At the DD-RSH-CAM level, La2STeH2 (space group P-3m1) (+1% uniaxial strain along [1-100]) shows a computed minimum direct band gap of 2.593 eV.
According to HSE06+D3(BJ), C$_6$Br$_3$I$_3$ (space group C2/c, No. 15) has a computed minimum direct band gap of 2.318 eV.
According to HSE06@PBE, BaAl$_2$HfO$_6$ (space group P4/mmm, No. 123) has a computed minimum direct band gap of 4.367 eV.
According to evGW@r2SCAN, calcium tellurite (CaTeO$_3$) (space group P2$_1$/c, No. 14) has a computed minimum direct band gap of 5.783 eV.
At the HSE06+D3 level, O2BrF (space group Cc) (at 2 GPa) shows a computed minimum direct band gap of 4.258 eV.
According to DFT-r2SCAN, CdHg3S4 (space group R3m) (+2.4% uniaxial strain along [11-20], other dimensions held) (remark: doubtful: the gap is so narrow that the bands may be crossed or inverted) has a computed minimum direct band gap of 0.049 eV.
At the TPSS level, HfSiC$_2$ (space group R3m, No. 160) (uniaxially strained by +2.25% along [0001]) shows a computed minimum direct band gap of 0.903 eV.
At the GW (G0W0 from PBE) level, Mg4S2SeTe (space group P3m1) (+2% biaxial strain in the (0001) plane) shows a computed minimum direct band gap of 2.930 eV.
According to DD-r2SCANH, HfTiNi$_2$Si$_2$ (space group R3m, No. 160) (-1.5% biaxial strain parallel to (0001)) has a computed minimum direct band gap of 1.444 eV.
Measurements on Ba2BiTaO6 (R-3) find a band gap of 3.2 eV (film, 40 nm, optical absorption). According to DD-r2SCANH, cubic double perovskite Ba$_2$BiTaO$_6$ has a computed minimum direct band gap of 4.197 eV.
According to DFT (LDA), La$_4$SiGeBr$_4$ (space group P2/m, No. 10) ([100], [010] shear strain component = +2.4%) (remark: doubtful: the gap is so narrow that the bands may be crossed or inverted) has a computed minimum direct band gap of 0.156 eV.
At the GW (G0W0 from PBEsol) level, 4H-germanium carbide (space group P6$_3$mc, No. 186) (uniaxially strained by -3% along [0001]) shows a computed minimum direct band gap of 3.739 eV.
At the DFT-HSE06 level, AuSnAs (space group C2, No. 5) shows a computed minimum direct band gap of 0.846 eV.
When Sc2O3 (Ia-3) at ambient pressure is measured, the band gap is 6.0 eV (approximate). At the DFT-HSE06 level, B-type scandium sesquioxide (under 3 GPa pressure) shows a computed minimum direct band gap of 5.596 eV.
According to DSH+SOC, Zr$_3$Pt$_2$NiGe$_3$ (space group P3m1, No. 156) (+0.5% biaxial strain parallel to (11-20)) has a computed minimum direct band gap of 1.576 eV.
At the evGW0@r2SCAN level, B2Al3N4P (space group I-4m2) shows a computed minimum direct band gap of 2.485 eV.
At the TM level, C$_{36}$H$_{30}$N$_4$ (space group P-1, No. 2) (under 2 GPa pressure) shows a computed minimum direct band gap of 0.769 eV.
According to DFT-HSE06, stannite-type Cu$_2$CdSnTe$_4$ (-2.4% biaxial strain parallel to (110)) has a computed minimum direct band gap of 0.586 eV.
According to HSEsol, La$_3$YLu$_2$O$_9$ (space group P3m1, No. 156) has a computed minimum direct band gap of 5.402 eV.
According to DFT-HSE06, InAsSSe₂ (space group P3m1, #156) has a computed minimum direct band gap of 1.098 eV.
At the GFN1-xTB (tight binding) level, B4P3As (space group I-42m) (-3% uniaxial strain along [001]) shows a computed minimum direct band gap of 1.396 eV.
According to DFT-HSE06, SrSc$_2$HfO$_6$ (space group P4/mmm, No. 123) has a computed minimum direct band gap of 3.151 eV.
According to PBEsol+D3(BJ), C$_3$H$_6$N$_8$O$_6$ (space group P-1, No. 2) has a computed minimum direct band gap of 1.982 eV.
According to DFT-PBEsol, Cs$_2$SiF$_2$Br$_2$Cl$_2$ (space group Fmmm, No. 69) has a computed minimum direct band gap of 3.745 eV.
At the DFT-HSE06 level, tetragonal lutetium digermanate shows a computed minimum direct band gap of 5.665 eV.
According to HSE06+D3(BJ), Ga$_5$Al$_3$Te$_3$Se$_5$ (space group P3m1, No. 156) has a computed minimum direct band gap of 1.347 eV.
At the BEEF-vdW level, La$_2$Y$_3$LuO$_9$ (space group P3m1, No. 156) shows a computed minimum direct band gap of 4.130 eV.
According to DFT-PBEsol, LiAg$_2$SbCl$_6$ (space group R3, No. 146) has a computed minimum direct band gap of 2.841 eV.
At the r2SCAN+rVV10 level, Pb$_4$Cd$_2$O$_4$BrCl$_3$ (space group P1, No. 1) (+0.75% biaxial strain parallel to (010)) shows a computed minimum direct band gap of 2.824 eV.
At the DFT-r2SCAN level, YSb2O4Cl (space group P4/mmm) shows a computed minimum direct band gap of 1.933 eV.
At the r2SCAN50 level, K$_2$CdGe (space group Cmcm, No. 63) (under 2 GPa pressure) shows a computed minimum direct band gap of 2.422 eV.
At the GW (G0W0 from r2SCAN) level, SO2 (space group Aea2) (+1% uniaxial strain along [010]) shows a computed minimum direct band gap of 7.667 eV.